crystal  symmetry  system  method  remark  volume [Å³/atom]  lab value
ScOs2  P63/mmc  +1% uniaxial strain along [1-100]  GGA-PBE  -  16.8  -
Sn2Na  I4/mmm, tetragonal  -  GGA-PBEsol  -  26.9  Sn2Na (C2/m): volume 28.91 Å³/atom (150 K, diffraction)
WC-type VC  -  +2% (0001) biaxial strain  LDA  -  9.1  unstrained VC (Fm-3m): volume 9.14 Å³/atom (diffraction)
AlB4N4P  Cm  -  LDA  -  11.2  -
Hg2AsCl  R3m, rhombohedral  -  GGA-PBEsol  -  29.8  -
RhIrEu2Ge2  Pmc21, orthorhombic  -  PBE+U  -  20.6  -
ordered NiTe0.5Se0.5  P-6m2, hexagonal  -  PET-OMat-S (machine-learned potential)  -  16.9  -
elpasolite YNaRb2F6  -  -  vdW-DF-cx  -  17.8  volume 17.59 Å³/atom (diffraction)
SnHfSi2O8  Pm, monoclinic  +2% (001) biaxial strain  GGA-PBEsol  -  10.2  -
TiSi  Cmmm  -1% uniaxial strain along [001]  r2SCAN+rVV10  -  14.3  -
BiGaCa3Ba3O2  P-4m2, tetragonal  -  LAK  -  28.3  -
In2Ag2Si  Cm, monoclinic  at 8 gigapascals  LDA  -  17.4  -
ordered Si0.5Ge0.5  Imm2, orthorhombic  -  GGA-PBEsol  -  21.4  -
Cd5SnO6  P31m, trigonal  -  MACE-MPA-0 (machine-learned potential)  -  17.4  -
CaSrHf2O6  P4/mmm  -  r²SCAN  doubtful  13.7  -
Cu3Au-type Cu3Pt  -  -  r2SCAN+SOC  -  12.5  -
ordered Cd0.25Zn0.75S  Pm, monoclinic  -  Stillinger-Weber (force field)  -  21.0  -
RuTiP  P-62m, hexagonal  -  revPBE  -  14.0  -
ordered Sn0.25Si0.25Ge0.5  P3m1, trigonal  +1.5% (0001) biaxial strain  GFN1-xTB (tight binding)  -  26.0  -
ordered Hf0.8Zr0.2C  I4/mmm, tetragonal  -  GGA-PBE  -  12.6  -
ordered SnS0.5SeTe0.5  P3m1, trigonal  at 8 gigapascals  LDA  doubtful: the k-mesh, or the interpolation on it, may be too coarse  21.9  -
6H-SiC  P63mc  +2.4% biaxial strain in the (11-20) plane  Tersoff (force field)  -  10.8  unstrained SiC (6-layer polytype, P63mc): volume 10.36 Å³/atom (diffraction)
Co3NiCu3In  P-6m2  -  GGA-PBEsol  -  12.0  -
Hg2CdSe3  P3m1, trigonal  -  GGA-PBE  -  30.5  -